Formula	Space group	experimental value	Functional	Cell volume per atom [Å3/atom]
In2RhBa8	No. 12	-	r²SCAN	51.2
Mn3Zr	No. 166	-	r²SCAN	16.0
Ir8LaCa3	No. 156	-	r²SCAN	18.1
GaCs2BSe4	No. 5	-	r²SCAN+rVV10	31.2
Tl2UGeTe4	P2/m	-	r²SCAN+rVV10	33.4
SrRu2Ge2B	P4/mmm	-	r²SCAN	16.5
C11H15N5O2	No. 2	-	r²SCAN+rVV10	8.5
CoMgLaGe2	No. 119	-	r²SCAN	19.8
Rb3PtP2	C2/c	-	r²SCAN+rVV10	31.1
Pd3Mn	No. 225	Pd3Mn (I4/mmm): volume = 14.83 Å³/atom (diffraction)	r²SCAN	15.1
NASICON-type CdZr4P6O24	-	-	r²SCAN	14.5
AmFeBaNaO6	No. 216	-	r²SCAN+U	13.5
Cs2IrO2F4	C2/m	-	r²SCAN	18.8
Au2Al	Cmc21	-	r²SCAN	16.8
Ni4MgCe	No. 216	-	r²SCAN	14.1
Al6Pd4La	No. 187	-	r²SCAN	17.1
Li2S·5H2O	No. 63	-	r²SCAN+rVV10	8.0
Pt12Pd3Mo	No. 123	-	r²SCAN	15.2
VCs2Te2Se	No. 12	-	r²SCAN+rVV10	41.5
AlAu2La2	No. 12	-	r²SCAN	25.3
Y5SiSe4	I4/m	-	r²SCAN	24.2
La8Zn2Sn	C2/m	-	r²SCAN	31.5
Al2ScLa	No. 123	-	r²SCAN	23.3
MnS2	No. 11	MnS2 (Pa-3): volume = 18.76 Å³/atom (diffraction)	r²SCAN+rVV10	18.5